First-principles data

Q: What does r2SCAN give for Zn4SrO5 (C2/m)?
A: The ΔH_f is -1.78 eV per atom.

Task: estimate the r2SCAN result for MnMg2O3 (C2/m).
Answer: lattice parameter a 5.206 angstrom, cell length b 3.024 angstrom and c-axis lattice parameter 7.472 angstrom

Task: estimate the PBEsol result for a neutral Y vacancy (V_Y) (site 1 of 3) in Y5CN4 (R-3m) (30-atom cell).
Answer: mean density of states in a window of roughly ±0.4 eV centred on E_F 0.544 states/eV per atom

Q: What does HSE06 give for Hf replacing Ag (Hf_Ag) in chalcopyrite silver aluminum sulfide (1 in 8) (remark: doubtful: the moment doesn't fit the electron count, so bands are partly filled on this k-mesh)?
A: The computed maximum bandgap in the neighbourhood of the Fermi energy is 2.294 eV, the computed electronic gap between occupied and empty levels is 0.000 eV, the net μ_spin per cell is 2.75 μ_B and the largest local spin magnetic moment μ_spin is 0.991 μ_B.
As measured, undoped AgAlS2 (I-42d) has a band gap of 3.19 eV (single crystal, 300 K, thermoreflectance).

Q: What does PET-MAD-S 1.6 (machine-learned potential) give for LiPoO2Br (P2_1/m)?
A: The bulk modulus B_0 is 41 GPa.

Q: What does AM05 give for a neutral Y-on-Ga antisite defect (Y_Ga) (next to 5 Ga) in Ga6AuY (P4/mmm) (32-atom cell)?
A: The mean density of states in a window of roughly ±0.4 eV centred on E_F is 0.317 states/eV per atom.

Q: What does PBEsol give for SnGa2AuSr(100) surface (Imm2) (8.7 Å film)?
A: The specific surface energy is 0.79 J/m^2.

Q: What does rVV10 give for LaH2I (R-3m)?
A: The average electron effective mass is 2.07 m0.

Q: What does optB88-vdW give for Al2Rh(10-10) surface (P-62m) (18.4 Å film)?
A: The mean density of states in a window of roughly ±0.2 eV centred on E_F is 0.371 states/eV per atom.

Q: What does r2SCAN give for the (110) face of NpCl4 (neptunium tetrachloride) (I4_1/amd) (14.5 Å film)?
A: The net spin moment is 0.60 Bohr magnetons per atom.

Q: What does PBEsol give for a neutral Mg-on-Ni antisite defect (Mg_Ni) in Ni4MgAs2 (P4_2/mnm) (28-atom cell, from the pure elements)?
A: The defect formation energy is 0.47 eV.

Q: What does PBEsol give for Pb replacing As (Pb_As) (4-fold site) in Ir4MnLa2As3 (C222) (1 in 9) (remark: not the ground state; doubtful: it relaxed to a cell whose proportions differ from the given one's by over 8%)?
A: The mean density of states in a window of roughly ±0.4 eV centred on E_F is 0.608 states/eV per atom, the spin polarization near E_F is -5.78 %, the net μ_spin per cell is 10.86 μ_B and the largest local spin magnetic moment μ_spin is 3.447 μ_B.

Task: estimate the LDA result for Pb replacing Si (Pb_Si) in Al4IrCaSi2 (P4/mmm) (1 in 8).
Answer: mean density of states in a window of roughly ±0.4 eV centred on E_F 0.228 states/eV per atom

Task: estimate the r2SCAN result for the (11-20) surface of Ca4N2BrI (R-3m) (5.6 Å film).
Answer: E_vac − E_VBM 3.08 eV

Task: estimate the r2SCAN+SOC result for Ge replacing Sb (Ge_Sb) in ZrSbSe (C2/m) (1 in 10).
Answer: mean density of states in a window of roughly ±0.4 eV centred on E_F 0.219 states/eV per atom

Q: What does rVV10 give for a neutral S vacancy (V_S) (site 6 of 10) in Nb2ZrHf2S10 (P3m1) (45-atom cell)?
A: The mean density of states in a window of roughly ±0.4 eV centred on E_F is 0.465 states/eV per atom.

Q: What does TM give for the (100) surface of Sc2PdSi2 (P4/mbm) (6.3 Å film) (remark: doubtful: it includes the strain energy of another functional's geometry)?
A: The specific surface energy is 1.99 J/m^2.

Task: estimate the optB86b-vdW result for a thin (110)-oriented layer of Co2NbMg (about 9 Å thick).
Answer: E_vac − E_F 4.41 eV

Q: What does HSE06 give for Ti replacing Y (Ti_Y) (site 2 of 2) in YSi3 (I4/mmm) (12.5% Ti)?
A: The mean density of states in a window of roughly ±0.4 eV centred on E_F is 0.334 states/eV per atom.

Task: estimate the r2SCAN+SOC result for In3Pd2Mg2(110) surface (C2/m) (7.8 Å film) (remark: doubtful: the cells may differ in a second way, such as a distortion that only some of them made, so their differences needn't come from the stated change).
Answer: E_vac − E_F 3.79 eV

Q: What does HSE12s+SOC give for the (010) surface of Ba2CaMoO6 (C2/m) (5.9 Å film) (remark: doubtful: it includes the strain energy of another functional's geometry)?
A: The specific surface energy is 0.91 J/m^2.

Q: What does r2SCAN+D3(BJ) give for a neutral S-on-Mo antisite (next to 2 S and 4 Se) in WMo3S3Se5 (Cm) (24-atom cell, from the pure elements)?
A: The defect formation energy is 5.59 eV.

Q: What does r2SCAN give for Hg substituting for Ga in ZrCu2Ga (Fm-3m) (1 in 8)?
A: The mean density of states in a window of roughly ±0.4 eV centred on E_F is 0.272 states/eV per atom.

Q: What does r2SCAN+D3(BJ)-ATM give for Al2Zr3O (P4_132)?
A: The mean density of states in a window of roughly ±0.4 eV centred on E_F is 0.466 states/eV per atom.

Task: estimate the SCAN+rVV10 result for Pd4RhCa5(101) surface (P4/mmm) (10.3 Å film).
Answer: mean density of states in a window of roughly ±0.2 eV centred on E_F 0.396 states/eV per atom

Task: estimate the PBEsol result for Sr2Bi2O2Se3 (C2/m).
Answer: computed maximum bandgap in the neighbourhood of the Fermi energy 1.074 eV and computed electronic gap between occupied and empty levels 1.074 eV

Task: estimate the r2SCAN result for GaIn3Al2N2As4 (Cm).
Answer: density 5.294 g cm⁻³, avg. NN distance r_NN 2.263 angstrom, lattice parameter a 20.08 angstrom, cell length b 3.812 angstrom, c-axis lattice parameter 6.899 angstrom and angle β between the conventional lattice vectors a and c 109.1 degrees

Q: What does r2SCAN give for Sb replacing Zn (Sb_Zn) in Bi2ZnBa2 (C2/c) (1 in 6)?
A: The net μ_spin per cell is 1 μ_B and the largest local spin magnetic moment μ_spin is 0.222 μ_B.

Task: estimate the PET-MAD-S 1.6 (machine-learned potential) result for HfCu2Ba2S5(010) surface (C2/m) (5.8 Å film).
Answer: specific surface energy 0.80 J/m^2

Task: estimate the PET-MAD-S 1.6 (machine-learned potential) result for GaAlAu4Y6 (I4/mmm).
Answer: modulus of rigidity (Hill average) 30.41 GPa, Hill Young's modulus E_H 80.49 GPa, highest Gamma-point phonon wavenumber of the calculated cell 249.4 cm⁻¹, mixing enthalpy with respect to P4/mmm Y3Au2Al and P4/mmm Y3Au2Ga -0.525 meV per atom, Poisson's ratio (Hill) 0.323 and v_L (polycrystal) 3.710 km/s

Task: estimate the HSE12s result for NbZr4C4(001) surface (I4/m) (4.7 Å film).
Answer: E_vac − E_F 3.29 eV

Q: What does r2SCAN give for K substituting for Rb (10-fold site) in Rb3As2 (C2/c) (1 in 18)?
A: The mean density of states in a window of roughly ±0.4 eV centred on E_F is 0.845 states/eV per atom.